Simulation summary

Calculations on GdSiO (C2/m) with DFT (PBEsol) yield a mean atomic volume of 17.3 Å^3/atom.

With HSE06 hybrid DFT, we obtain for SrLa2S2F4 (I4/mmm) (-0.5% biaxial strain in the (001) plane) a lattice parameter a of 4.034 Å, a cell length c of 19.88 Å, a crystal density of 5.191 g/cc, an avg. NN distance r_NN of 2.608 Å, a minimum first-shell distance around S of 2.926 Å and a maximum first-shell S–neighbour separation r_max of 3.191 Å.

With SevenNet-l3i5 (machine-learned potential), we obtain for trigonal Hf3 P4 V1 (P3m1) (remark: without LO-TO splitting) an ω_max(Γ) of 382 1/cm.

With r2SCAN+SOC, we obtain for trigonal Al1 In1 P1 Sb1 (P3m1) a computed minimum direct band gap of 0.275 eV.

Calculations on rhombohedral Ba2 La1 O6 Ta1 (R-3) (biaxially strained by -1% in the (0001) plane) with vdW-DF2 yield a mean atomic volume of 17.1 Å^3/atom.

Calculations on CaMnBr4Cl2 (C2) with TASK yield a magnetic moment per atom of 0.38 μB/atom.

With DFT (PBEsol), we obtain for gamma-CsPbI3 (uniaxial strain ∥ [100]: -0.8%) (remark: without LO-TO splitting) an ω_max(Γ) of 116 1/cm.

With EAM (force field), we obtain for hexagonal Au3 Zr1 (P63/mmc) a lowest optical phonon frequency at Γ (imaginary shown as negative) of 37.46 1/cm.

With r2SCAN meta-GGA, we obtain for tetragonal Hg1 O5 Zn4 (I4/m) a mean atomic volume of 10.7 Å^3/atom.

With r2SCAN+rVV10, we obtain for tetragonal Al1 Ni4 P1 Pd1 (P4/mmm) an E_f of -0.57 eV/atom.

Calculations on LaMg6Al2 (P4/mmm) with AM05 yield a computed energy gap of 0.00 eV.

Calculations on trigonal C1 N5 Nb6 (P-31m) with r2SCAN meta-GGA yield a mean atomic volume of 10.7 Å^3/atom.

Calculations on tetragonal Cu1 P1 S3 (P42/mnm) (pressure: 6 GPa) with r2SCAN+D4 (remark: without LO-TO splitting) yield an ω_max(Γ) of 596 1/cm.

Calculations on cubic Ru1 Ta3 (Fm-3m) with r2SCAN meta-GGA yield a density of electronic states g(E) within roughly 0.2 eV on either side of the Fermi level of 0.593 states/eV per atom, a ⟨v_F⟩ of 5.192 10⁵ m/s, a direction-averaged Drude plasma frequency of 5.784 eV, a (ρλ)_avg over directions of 10.19 10⁻¹⁶ Ω m² and a relative total energy (P4/mmm phase taken as zero) of 76.10 meV atom⁻¹.

Calculations on orthorhombic Fe1 Ir5 (Cmmm) with r2SCAN meta-GGA yield a mean atomic volume of 14.0 Å^3/atom.

Calculations on orthorhombic Mo9 Nb1 W2 (Immm) with DFT (PBEsol) yield a compression modulus of 279 GPa.

With DFT (PBEsol), we obtain for monoclinic Cl2 Rb1 (C2/m) a computed energy gap of 2.68 eV.

Calculations on CsRbHg2Bi2 (P4mm) with DFT (PBEsol) (remark: without LO-TO splitting) yield an ω_max(Γ) of 87 1/cm.

Calculations on Sr2SeS2 (C2/m) (on the lattice of Ba2SeS2) with DFT (PBEsol) yield a lowest optical phonon frequency at Γ (imaginary shown as negative) of 32.81 1/cm, an average high-frequency dielectric constant of 6.100 and a directionally averaged long-wavelength refractive index of 2.470.

Calculations on hexagonal perovskite CsMgCl3 with HSE06 hybrid DFT yield a computed energy gap of 6.59 eV. Experimentally, it has a band gap of 8.5 eV.

Calculations on monoclinic B1 Li1 O2 (Cc) with evGW0@r2SCAN yield a computed energy gap of 8.55 eV. In the lab, B1 Li1 O2 (P21/c) shows an optical gap of 7.56 eV (vacuum-UV transmission cutoff).

Calculations on Ca2Zn2S3Se (Pm) with AM05 yield a hole effective mass (harmonic mean over directions) of 0.559 m₀.

With PBEsol+U, we obtain for tetragonal Al1 Au1 S2 (I-42d) a computed energy gap of 0.73 eV.

With HSE06 hybrid DFT, we obtain for monoclinic Ir2 La2 Pd1 (C2/m) a computed energy gap of 0.00 eV.